Compound, Symmetry, System, Functional, Remark, Result, experiment
Bi2La3Te, #71, spin-orbit: if heavy, "Ziman's formula (on r2SCAN's electron-phonon coupling, with PBEsol's spin-orbit correction)", -, "relative increase in electron-phonon resistivity with temperature at 300 K in r²SCAN (spin-orbit correction included, if any) 0.345 % per K", -
Pt3CuO4, #65, -, "r2SCAN+U, with independent particles", -, imaginary refractive index k of the film at 365 nm 1.25; index of refraction of the film at 365 nm 2.81, -
GeSi3O8, #154, -, r2SCAN meta-GGA, -, modulus of elasticity in shear 39 GPa; Young's modulus 90 GPa, -
SnCuSc, #216, -, r2SCAN meta-GGA, -, magnetic moment per atom 0.00 Bohr magnetons per atom, -
Mg5Sc2N, #166, spin-orbit: if heavy, r2SCAN meta-GGA, -, "electron-phonon resistivity at 300 K along the direction of highest conductivity 13.47 μΩ cm; resistivity anisotropy ρ_max/ρ_min 3.94; r2SCAN Ziman electron-phonon resistivity at 77 K, SOC-corrected where applicable 1.94 μΩ cm; relative increase in electron-phonon resistivity with temperature at 300 K in r²SCAN (spin-orbit correction included, if any) 0.399 % per K; electron transport relaxation time τtr at 300 K (Drude model, r2SCAN, incl. any SOC correction) 13.5 fs; plasma frequency (r2SCAN, with any SOC correction) 4.50 eV", -
tenorite (cupric oxide), -, "temperature: 300, grain: 50", Boltzmann equation in r2SCAN+U, without scattering by spins, "orientation-averaged phonon thermal conductivity at T = 300 K from r²SCAN+U Boltzmann transport calculations 53.54 W/mK; lattice thermal conductivity along the least conductive direction at 300 K (BTE, r2SCAN+U) 33.99 W/mK; κ_lat anisotropy ratio (max/min) at 300 K from BTE calculations using r2SCAN with a Hubbard U correction 2.03; r2SCAN+U direction-averaged lattice thermal conductivity κL for 50 nm grains at 300 K 23.3 W/mK", thermal conductivity = 13.5 W/(m K) (298 K)
MgMnC2N4, #166, temperature: 300, r2SCAN meta-GGA, without scattering by spins, "κL along the highest-κ direction at 300 K (r2SCAN, BTE) 11.49 W/mK; r2SCAN-BTE orientationally averaged lattice thermal conductivity at 300 K in the isotopically pure limit 10.97 W/mK; r2SCAN-BTE κl ∥ a at 300 K 10.59 W/mK; b-axis κl at T = 300 K obtained by solving the BTE with the r²SCAN functional 10.59 W/mK; κL,c(300 K) from DFT (r2SCAN) + phonon BTE 11.49 W/mK", -
Cs2BiSb, P21, -, r2SCAN+rVV10, -, calculated direct gap Eg^dir 0.60 eV, -
Be2CaN2, #140, -, r2SCAN meta-GGA, -, atomic volume 10.5 Å3/atom, volume = 10.64 Å³/atom (diffraction)
InIr3B, #221, -, r2SCAN meta-GGA, -, inverse absorption coefficient α⁻¹ at 30.4 nm from time-dependent density functional theory 10.7 nm; inverse absorption coefficient α⁻¹ at 58.4 nm from time-dependent density functional theory 6.4 nm; R(30.4 nm) from TDDFT 2.14 %; R(58.4 nm) from TDDFT 19.0 %, -
Ag9Ti4C3, #166, -, r2SCAN meta-GGA, -, ρ(300 K) for 8 nm × 8 nm wire from r2SCAN 16.2 μΩ cm, -
SnBi2S4, #62, -, r2SCAN meta-GGA, -, enthalpy of formation -0.42 eV/atom, -